Calculated properties

Q: What does DFT (PBE) give for a neutral N vacancy (next to 3 Hf and 3 Zr) in Hf3Zr2N5 in C2/m (30-atom cell, from the pure elements)?
A: The E$_{form}$ is 3.23 eV.

Q: What does PBE+D3 give for a freestanding sheet of Ga$_{2}$SSe in No. 160 (3 layers)?
A: The calculated minimum vertical band gap is 1.264 eV.

Task: estimate the DFT (PBEsol) result for the (11$\bar{2}$0) surface of Br$_{3}$Cl$_{3}$CsKPt in No. 160 (7.5 Å film).
Answer: electron affinity χ 4.74 eV

Q: What does DFT (PBEsol) give for Fe replacing Ti (Fe$_\text{Ti}$) in HfNTi in No. 65 (1 in 8)?
A: The density of states within about 0.4 eV of the Fermi energy is 0.547 states/eV per atom, the spin polarization ratio near the Fermi energy is 2.39 %, the net spin magnetisation per cell is 1.506 μ_B and the largest on-site spin moment is 1.343 μ_B.

Q: What does DFT (PBE) give for P$_{2}$S$_{3}$Y$_{4}$ in No. 215?
A: The density is 3.212 g/cm^3, the mean nearest-neighbour distance is 2.675 Å, the a-axis length is 6.428 Å and the average distance d$_{avg}$ from S to the 4 nearest atoms is 2.724 Å.

Task: estimate the DFT (PBE) result for Fe$_{2}$O$_{6}$Te in No. 136 (remark: not the ground state).
Answer: net spin moment 0.66 μ_B/atom

Task: estimate the PBE+D3(BJ) result for a neutral Au vacancy in SrAu2O4 in I41/a (28-atom cell, from the pure elements) (remark: doubtful: it includes the strain energy of another functional's geometry).
Answer: E$_{form}$ 4.33 eV

Task: estimate the DFT (PBE) result for the (010) surface of HfSi$_{4}$Ti in No. 38 (3.6 Å film).
Answer: mean nearest-neighbour distance 2.440 Å, geometric slab thickness excluding atomic radii 4.668 Å and shortest interatomic distance 2.349 Å

Q: What does HSE06 hybrid DFT give for a freestanding sheet of Bi$_{2}$SeTe$_{2}$ (under -1% of biaxial strain in its plane)?
A: The valence band maximum below the vacuum level is 5.72 eV.

Experimentally, Ba2CoWO6 (Fm-3m) has an ordered moment of 2 μB (cubic double perovskite, rock-salt ordered, powder, for Co, 2 K, neutron diffraction).
Q: What does DFT-LDA give for Ba2CoWO6 in Fm-3m?
A: The largest on-site spin moment is 2.569 μ_B.

Task: estimate the WC result for the (11-20) surface of O3-NaCoO2 in R-3m (5.8 Å film).
Answer: work function Φ 3.12 eV

Task: estimate the DFT-LDA result for Cd$_{2}$N$_{4}$WZn in No. 7.
Answer: calculated band-gap energy 1.54 eV

Q: What does DFT (PBEsol) give for Al$_{2}$As$_{3}$Ga in No. 9?
A: The volume per atom is 22.9 Å^3/atom.

When bulk LiNbO3 (R3c) is measured, the smallest direct gap is 4.0 eV (single crystal, 298 K, direct transition).
Q: What does HSE06@PBE give for the (11$\bar{2}$0) surface of rhombohedral LiNbO$_{3}$ in No. 161 (10.3 Å film)?
A: The calculated minimum vertical band gap is 5.055 eV.

Task: estimate the SCAN result for the (100) surface of O$_{4}$TaY in No. 119 (8.0 Å film).
Answer: electron affinity χ 2.92 eV

Task: estimate the DFT (PBE) result for the (11$\bar{2}$0) surface of δ-NW (7.2 Å film).
Answer: density of states within about 0.2 eV of the Fermi energy 0.635 states/eV per atom